Calculated properties

With r2SCAN+rVV10, we obtain for the NbMoAs4 (100) surface (C2/m, No. 12) (4.2 Å thin film) an average DOS within approximately ±0.2 eV of the Fermi level of 1.014 states/eV per atom.
With revTPSS, we obtain for a neutral oxygen vacancy defect (site 2 of 2) in YLuO3 (R32, No. 155) (30-atom supercell, referenced to the pure elements) (remark: doubtful: it includes the strain energy of another functional's geometry) an E_form of 6.58 eV.
Calculations on Bi substituting for Te (next to 1 Mo and 2 W) in W3MoSe4Te4 (Pmm2) (25% Bi) with PBEsol (remark: doubtful) yield a net spin magnetisation per cell of 0.000 μ_B and a maximum spin magnetic moment on a single atom of 0.001 μ_B.
With rVV10, we obtain for a bismuth-on-tellurium substitution (next to 3 W) in WHfS2Te2 (P3m1, No. 156) (substitution level 1/8) a substitution energy E_sub of 1.10 eV.
With PBE+D3(BJ), we obtain for Sn2Re2AsS7 (Cm) (far pair) a closest separation of the As atom pair of 4.730 angstrom.
With LDA, we obtain for the IrCoAl2 (110) surface (Fm-3m, No. 225) (4.1 Å thin film) a computed bandgap of 0.00 eV.
With LDA, we obtain for Y2Hf2O7 (yttrium hafnate) (C2/m, No. 12) (remark: doubtful: it includes the strain energy of another functional's geometry) a formation energy of -3.91 eV atom⁻¹.
With PET-OMat-S+D3(BJ) (machine-learned potential), we obtain for In3GaSe3S (Cm, No. 8) a K_0 of 29 GPa.
With PET-OMat-S+D3(BJ) (machine-learned potential), we obtain for the ordered Cd0.2Zn0.8Se (100) surface (I-4m2, No. 119) (6.1 Å thin film) a specific surface energy of 0.55 J/m².
With HSE06@PBE, we obtain for ZnCdF4 (Cmmm) a computed bandgap of 5.29 eV.
Calculations on a nitrogen-on-oxygen substitution (5-fold site) in RbLaTiO4 (I4mm, No. 107) (substitution level 1/20) with PBEsol yield a cell length a of 3.689 angstrom, a c of 16.73 angstrom, a mean nearest-neighbor distance d_NN of the dopant site of 1.836 angstrom and a ΔV/V (per-atom volumes) of 0.357 %.
Calculations on a silicon-on-gallium substitution in ordered In0.5Ga0.5N (P-4m2, No. 115) (-2% biaxial strain in the (001) plane, 1/8 doping) with PBEsol (remark: doubtful: it includes the strain energy of another functional's geometry) yield a substitution energy E_sub of -1.12 eV.
Calculations on BaCd2P2 (P-3m1, No. 164) with PBE yield a cell volume per atom of 26.1 Å³/atom.
Calculations on the (010) surface of In2Ga2AlP5 (Imm2) (7.9 Å film) with PBEsol yield a mean nearest-neighbour distance of 2.381 angstrom, a film thickness measured between the outermost atomic centers of 6.506 angstrom and a minimum nearest-neighbour distance of 2.327 angstrom.
With PBEsol, we obtain for the AgCuAl3 (11-20) surface (P3m1, No. 156) (8.4 Å thin film) a workfunction of 4.52 eV.
Calculations on a nanosheet of In3Se2S (Cm, No. 8) (2-layer) with PBE+D3(BJ) yield an E_vac − E_VBM of 5.77 eV.
Calculations on YAlGaN3 (Cc, No. 9) with HSE06 yield a computed bandgap of 3.59 eV.
Calculations on a neutral iron-on-antimony antisite defect in half-Heusler TaFeSb (24-atom supercell, referenced to the pure elements) with PBEsol yield an E_form of 3.40 eV.
Calculations on IrNiGe2 (Pmn2_1, No. 31) with PBE yield a cell volume per atom of 15.0 Å³/atom.
Calculations on a cadmium-on-aluminum substitution (next to 2 As and 2 P) in Al2InGaP3As (Cm, No. 8) (substitution level 1/12) with PBE yield a substitution energy E_sub of 1.83 eV.
Calculations on the Pt2Mo-type VNi2 (110) surface (10.2 Å thin film) with optB86b-vdW yield a workfunction of 5.06 eV.
Calculations on the PbSn4Se5 (100) surface (I4/mmm, No. 139) (4.3 Å thin film) with PBE yield a CBM depth below vacuum of 3.52 eV.
With PBE, we obtain for the (100) surface of PtCdPb (P4/nmm) (7.1 Å film) a specific surface energy of 0.53 J/m².
With PBE, we obtain for a neutral germanium-on-antimony antisite defect in Ge2SbGaTe5 (P3m1, No. 156) (calculated in a cell of 36 atoms) an average DOS within approximately ±0.4 eV of the Fermi level of 0.333 states/eV per atom.
Calculations on WTiNbVO8 (Pm) with PET-OMat-S (machine-learned potential) (remark: doubtful: the cell and its end members may not have kept one structure) yield an enthalpy of mixing ΔH_mix from the Pm end members WTiV2O8 and WTiNb2O8 of -29.89 meV/atom.
With PBE, we obtain for the (010) surface of Ag2GeS3 (Cmc21) (10.6 Å film) a computed lowest direct band-gap energy E_dir of 0.938 eV. Measurements on bulk Ag2GeS3 (Cmc21) find a smallest direct gap of 2.13 eV (powder, UV-vis diffuse reflectance).
With PBEsol, we obtain for a neutral Y vacancy in AlB2-type YB2 (P6/mmm) (24-atom cell) an avg. 1NN radial relaxation around the defect (+ outward, − inward) of 0.004 angstrom and a largest host-atom relaxation distance of 0.034 angstrom.
With PBE, we obtain for a tin-on-gallium substitution (site 1 of 2) in InGa2Bi3 (P3m1, No. 156) (25% Sn doping) a cell length a of 4.738 angstrom, a c of 11.60 angstrom, an average of the 4 shortest interatomic distances from the doping site of 2.991 angstrom and a ΔV/V (per-atom volumes) of 5.043 %.
Calculations on Ga4AlN3P2 (R3m, No. 160) with MACE-MPA-0 (machine-learned potential) yield a shear modulus (VRH average) of 50.96 GPa, an E_VRH of 131.0 GPa, an elastic stiffness c11 of 154.2 GPa, an elastic stiffness c12 of 50.83 GPa, an elastic stiffness c13 of 72.77 GPa and an elastic stiffness c33 of 249.8 GPa.
Calculations on the rock-salt barium monosulfide (110) surface (Fm-3m, No. 225) (20.2 Å thin film) with PBEsol yield a mean nearest-neighbour distance of 3.107 angstrom, a film thickness measured between the outermost atomic centers of 17.75 angstrom and a minimum nearest-neighbour distance of 3.034 angstrom.
Calculations on the Pb6S3SeTe2 (100) surface (C2/m, No. 12) (6.6 Å thin film) with PET-MAD-S 1.6 (machine-learned potential) yield a specific surface energy of 0.48 J/m².
Calculations on the TaNb2WO8 (010) surface (Cmm2, No. 35) (7.0 Å thin film) with r2SCAN yield an average DOS within approximately ±0.2 eV of the Fermi level of 0.446 states/eV per atom.